DFT results

Calculations on a neutral interstitial Cu atom in orthorhombic iron disulfide (supercell size: 24 atoms) with SCAN yield a calculated largest E_g near the Fermi energy of 0.502 eV and a calculated ε(lowest unoccupied) − ε(highest occupied) of 0.000 eV.

Calculations on a neutral O vacancy (next to 1 Mg and 3 Sc) in MgScGaO4 (R3m) (28-atom cell) with PBE0 yield a calculated largest E_g near the Fermi energy of 3.036 eV and a calculated ε(lowest unoccupied) − ε(highest occupied) of 1.916 eV.

With PBEsol, we obtain for a neutral interstitial Cu atom in tantalum pentoxide (Pbam) (supercell size: 28 atoms) a calculated largest E_g near the Fermi energy of 2.565 eV and a calculated ε(lowest unoccupied) − ε(highest occupied) of 0.000 eV. In experiments on undoped Ta2O5 (phase not stated), the band gap is 3.9 eV.

With PBE+D3, we obtain for a neutral S vacancy in Al2SeS (P-6m2) (under +1.5% of biaxial strain in the (0001) plane (on the ordered crystal's own axes), 32-atom cell) a calculated largest E_g near the Fermi energy of 0.666 eV and a calculated ε(lowest unoccupied) − ε(highest occupied) of 0.666 eV.

With PBEsol0, we obtain for ordered AgGa0.5Al0.5S2 (I-4) a calculated largest E_g near the Fermi energy of 3.307 eV and a calculated ε(lowest unoccupied) − ε(highest occupied) of 3.307 eV.

Calculations on a neutral In vacancy in Sc2InAlN4 (Pmm2) (32-atom cell) with r2SCAN (remark: doubtful: the moment doesn't fit the electron count, so bands are partly filled on this k-mesh) yield a calculated largest E_g near the Fermi energy of 1.176 eV and a calculated ε(lowest unoccupied) − ε(highest occupied) of 0.000 eV.

With HSE06@PBE, we obtain for Sb incorporated on the Sn sublattice in O6Si2Sn (C2) (1 of 4 replaced) a calculated largest E_g near the Fermi energy of 2.322 eV, a calculated ε(lowest unoccupied) − ε(highest occupied) of 1.741 eV, a net magnetic moment of the simulation cell (spin only) of 1 Bohr magnetons and a largest local spin magnetic moment μ_spin of 0.200 Bohr magnetons.

Calculations on Sb substituting for Se in Mo2S3Se (P3m1) (1 in 4) with LDA yield a calculated largest E_g near the Fermi energy of 0.525 eV and a calculated ε(lowest unoccupied) − ε(highest occupied) of 0.000 eV. In the lab, Mo2S3Se (alloy, P63/mmc) shows an optical gap of 1.79 eV (1 layer, photoluminescence).

With HSEsol, we obtain for Mn substituting for Cd in CdMgS2 (P3m1) (1 in 9) a calculated largest E_g near the Fermi energy of 2.780 eV, a calculated ε(lowest unoccupied) − ε(highest occupied) of 2.780 eV, a net magnetic moment of the simulation cell (spin only) of 5 Bohr magnetons and a largest local spin magnetic moment μ_spin of 4.436 Bohr magnetons.

Calculations on N incorporated on the O sublattice in scheelite-type sodium perrhenate (6.25% N doping) with HSEsol yield a calculated largest E_g near the Fermi energy of 2.225 eV, a calculated ε(lowest unoccupied) − ε(highest occupied) of 1.834 eV, a net magnetic moment of the simulation cell (spin only) of 1 Bohr magnetons and a largest local spin magnetic moment μ_spin of 0.534 Bohr magnetons.

Calculations on Cl substituting for I in a sheet of MgI2 (1 in 24) with HSE06 yield a calculated largest E_g near the Fermi energy of 4.601 eV and a calculated ε(lowest unoccupied) − ε(highest occupied) of 4.601 eV.

Calculations on a neutral Ag self-interstitial in rock-salt silver bromide (Fm-3m) (supercell size: 32 atoms) with PBE+D3 yield a calculated largest E_g near the Fermi energy of 0.562 eV and a calculated ε(lowest unoccupied) − ε(highest occupied) of 0.000 eV. As measured, undoped AgBr (Fm-3m) has a band gap of 2.68 eV (indirect).

Calculations on O incorporated on the F sublattice in double perovskite AgCs2F6In (Fm-3m) (16.7% O doping) with PBEsol0 (remark: doubtful) yield a calculated largest E_g near the Fermi energy of 1.579 eV.

Calculations on a neutral P-on-As antisite in In3P2As (P3m1) (24-atom cell) with HSE06@PBE yield a calculated largest E_g near the Fermi energy of 0.962 eV and a calculated ε(lowest unoccupied) − ε(highest occupied) of 0.962 eV.

Calculations on BiCa2NbO6 (Amm2) with HSEsol yield a calculated largest E_g near the Fermi energy of 4.272 eV and a calculated ε(lowest unoccupied) − ε(highest occupied) of 4.272 eV.

Calculations on a neutral O monovacancy (site 3 of 4) in ordered Sn0.25Ge0.25Si0.5O2 (C2) (supercell size: 24 atoms) with PBE0@PBE yield a calculated largest E_g near the Fermi energy of 5.964 eV and a calculated ε(lowest unoccupied) − ε(highest occupied) of 5.964 eV.

Calculations on neutral Se on the S site (site 2 of 3) in PtS3Se3Sn2 (Cm) (supercell size: 36 atoms) with PBE0 yield a calculated largest E_g near the Fermi energy of 2.528 eV and a calculated ε(lowest unoccupied) − ε(highest occupied) of 2.528 eV.

Calculations on neutral Hf on the Ba site (site 2 of 2) in Ba3HfO9Ti2 (Pmm2) (supercell size: 30 atoms) with r2SCAN yield a calculated largest E_g near the Fermi energy of 2.899 eV and a calculated ε(lowest unoccupied) − ε(highest occupied) of 0.098 eV.

With HSE06, we obtain for AlGaO3 (R-3) a calculated largest E_g near the Fermi energy of 5.961 eV and a calculated ε(lowest unoccupied) − ε(highest occupied) of 5.961 eV. When AlGaO3 (alloy, R-3c) is measured, the band gap is 6.45 eV (film, XPS energy-loss onset).

With r2SCAN+D3(BJ), we obtain for Cl substituting for S (site 4 of 4) in WSSe (Pm) (25% Cl) a calculated largest E_g near the Fermi energy of 0.360 eV and a calculated ε(lowest unoccupied) − ε(highest occupied) of 0.000 eV. When WSSe (P3m1) is measured, the optical gap is 1.84 eV (film, 1 layer, photoluminescence band centre).

With PBEsol, we obtain for S incorporated on the N sublattice (next to 2 Al and 4 Sc) in ordered Al0.2Sc0.8N (I4/m) (1 of 15 replaced) a calculated largest E_g near the Fermi energy of 0.225 eV and a calculated ε(lowest unoccupied) − ε(highest occupied) of 0.000 eV.

With HSE06@PBE, we obtain for a neutral C self-interstitial in CSZn3 (R32) (supercell size: 30 atoms) a calculated largest E_g near the Fermi energy of 1.214 eV and a calculated ε(lowest unoccupied) − ε(highest occupied) of 1.214 eV.

Calculations on indium monosulfide (Pnnm) with PBEsol yield a calculated largest E_g near the Fermi energy of 1.060 eV and a calculated ε(lowest unoccupied) − ε(highest occupied) of 1.060 eV. In the lab, it shows a band gap of 1.9 eV (orthorhombic).

Calculations on N incorporated on the O sublattice (1-fold site) in ordered Zn2Sn0.5Si0.5O4 (F-43m) (1 of 32 replaced) with r2SCAN yield a calculated largest E_g near the Fermi energy of 1.367 eV and a calculated ε(lowest unoccupied) − ε(highest occupied) of 0.000 eV.